DFT results

With MACE-MPA-0 (machine-learned potential), we obtain for Zr2RuN (Immm) an average volume per atom of 16.3 A^3/atom.
With DFT (PBEsol), we obtain for GaFeMn2 (P4/mmm) an average volume per atom of 11.6 A^3/atom.
Calculations on Be3N2 (P63/mmc) with PET-OMAD-S (machine-learned potential) yield an average volume per atom of 6.8 A^3/atom. Experimentally, Be3N2 (Ia-3) has a volume of 6.75 Å³/atom (diffraction).
Calculations on C4H9NO3 (P212121) with r2SCAN+D4 yield an average volume per atom of 7.7 A^3/atom. When C4H9NO3 (P212121) is measured, the volume is 8.27 Å³/atom (100 K, diffraction).
With DFT (PBEsol), we obtain for Ga4Al2P3As3 (Pm) (+1.2% uniaxial strain along [100]) an average volume per atom of 21.6 A^3/atom.
Calculations on SnZr2 (P4/nmm) with PET-MAD-S 1.6 (machine-learned potential) yield an average volume per atom of 23.2 A^3/atom.
Calculations on Al4InYSc6N12 (Cm) with DFT (PBEsol) yield an average volume per atom of 13.3 A^3/atom.
With rVV10, we obtain for Ir3Ge (Pm-3m) an average volume per atom of 15.1 A^3/atom.
With PET-OMAD-S (machine-learned potential), we obtain for ordered ScTlTe1.75Se0.25 (R3m) an average volume per atom of 29.6 A^3/atom.
With DFT (PBEsol), we obtain for AuCs3Ge4 (Pmmn) an average volume per atom of 35.3 A^3/atom. Experiment gives it a volume of 35.69 Å³/atom (diffraction).
With DFT (r2SCAN), we obtain for Sn2CdTe3 (C2/c) an average volume per atom of 30.9 A^3/atom.
Calculations on C10H18Br2N4S2Sn (P-1) (uniaxially strained by -1.2% along [010]) with r2SCAN+D3(BJ) yield an average volume per atom of 11.1 A^3/atom. Experimentally, unstrained C10H18Br2N4S2Sn (P-1) has a volume of 11.75 Å³/atom (293 K, diffraction).
With DFT (PBEsol), we obtain for NbTlLi2O4 (I-42m) an average volume per atom of 13.9 A^3/atom.
With PET-OMat-S (machine-learned potential), we obtain for Ba3MgFe2O9 (P-3m1) an average volume per atom of 13.3 A^3/atom.
With DFT (r2SCAN), we obtain for gamma-CuTi-type AgTi (uniaxially strained by -1.6% along [110]) an average volume per atom of 17.1 A^3/atom. Experiment gives unstrained AgTi (P4/mmm) a volume of 17.17 Å³/atom (diffraction).
With SevenNet-0 (machine-learned potential), we obtain for Be3Zn3Se5Te (P3m1) an average volume per atom of 21.4 A^3/atom.
With PET-OMat-S (machine-learned potential), we obtain for HgZnSe2 (R3m) an average volume per atom of 27.1 A^3/atom.
Calculations on Ga8LaSr (C2/m) (+1% biaxial strain parallel to (001)) with DFT (r2SCAN) yield an average volume per atom of 20.9 A^3/atom.
Calculations on CuNbMo14 (Cmmm) (at 8 GPa) with DFT (PBEsol) yield an average volume per atom of 14.9 A^3/atom.
With DFT (r2SCAN), we obtain for AgNi5Se (P4/mmm) an average volume per atom of 12.7 A^3/atom.
Calculations on InAl7N2P6 (Pmm2) (-1.2% uniaxial strain along [010]) with PET-OMAD-S (machine-learned potential) yield an average volume per atom of 17.9 A^3/atom.
Calculations on AlFe4Co8Si3 (Pm-3m) (-1.5% biaxial strain parallel to (001)) with DFT (PBEsol) yield an average volume per atom of 10.7 A^3/atom.
Calculations on VCsCl6 (F-43m) with PET-OMat-S (machine-learned potential) yield an average volume per atom of 35.7 A^3/atom.
With r2SCAN+rVV10, we obtain for KSbN2 (Fd-3m) an average volume per atom of 21.4 A^3/atom.